PBE+D3(BJ) run on magnesium sulphide (F-43m, cubic), under uniaxial strain of -0.75% in the [111] direction (remark: doubtful: the differences between the cells may be largely numerical noise or rounding) finished: lowest zone-centre optic mode frequency (negative when imaginary) = 344.6 1/cm
DFT-LDA run on HfZrGeSiO8 (P-1, triclinic) finished: ΔHf = -3.12 eV atom⁻¹
GGA-PBE run on MnFePtNi (Pmmm, orthorhombic), (001)-plane biaxial strain: +1% finished: cell parameter a = 3.695 angstrom, cell parameter along the b axis = 3.816 angstrom, c lattice constant = 3.744 angstrom, density ρ = 11.47 g/cm3, average nearest-neighbor distance ⟨dNN⟩ = 2.630 angstrom, shortest Ni–neighbor distance in the first coordination shell = 2.630 angstrom
EAM (force field) run on CsCl-type CoFe finished: volume per atom = 11.4 Å³ per atom; vs observed: volume 11.66 Å³/atom (diffraction)
HSE03 run on Li2TaNbO6 (R-3, rhombohedral) finished: calculated minimum vertical band gap = 4.182 eV
GGA-PBEsol run on Hf5CuSn3 (P6_3/mcm, hexagonal), under uniaxial strain of -1.2% in the [0001] direction finished: mean transverse strain ε_trans = 0.242 %
GGA-PBE run on KLiTa2O6 (R32, rhombohedral) finished: average electron effective mass = 0.50 m_0
PET-OMat-S (machine-learned potential) run on TaNbC2 (P4/mmm) finished: elastic stiffness constant C44 = 130.4 GPa, Hill-averaged Poisson ratio = 0.266, isotropic aggregate VP = 6.921 km/s, aggregate shear-wave velocity VS = 3.910 km/s, Debye temperature derived from elastic moduli = 576.6 K
GGA-PBE run on tetragonal barium titanium oxide finished: volume per atom = 13.4 Å³ per atom; vs observed: volume 12.86 Å³/atom (diffraction)
GGA-PBE run on SmPd2Ga2 (I4/mmm) finished: calculated Eg = 0.00 eV
GGA-PBEsol run on monoclinic tungstic oxide (P2_1/c, monoclinic), (001)-plane biaxial strain: +2%, cell clamped out of plane finished: average nearest-neighbor distance ⟨dNN⟩ = 1.811 angstrom, shortest O–neighbor distance in the first coordination shell = 1.800 angstrom, d_max from O to its first coordination shell = 2.101 angstrom
GGA-PBE run on Pd4Au3Ag (C2/m, monoclinic), (100)-plane biaxial strain: +1.5% (remark: doubtful) finished: E(ε) − E(0) = 3.615 meV atom⁻¹
r²SCAN run on Cs2Fe2As2O7 (Imm2) finished: maximum local spin moment = 3.950 μ_B
GGA-PBE run on Pb3S2Se (P-3m1, trigonal) finished: calculated minimum vertical band gap = 0.233 eV
DFT-LDA run on OsIrS4 (P2/m, monoclinic) finished: volume per atom = 16.3 Å³ per atom
GGA-PBE run on In2GaAlN4 (P3m1, trigonal), 9 GPa finished: calculated Eg = 0.71 eV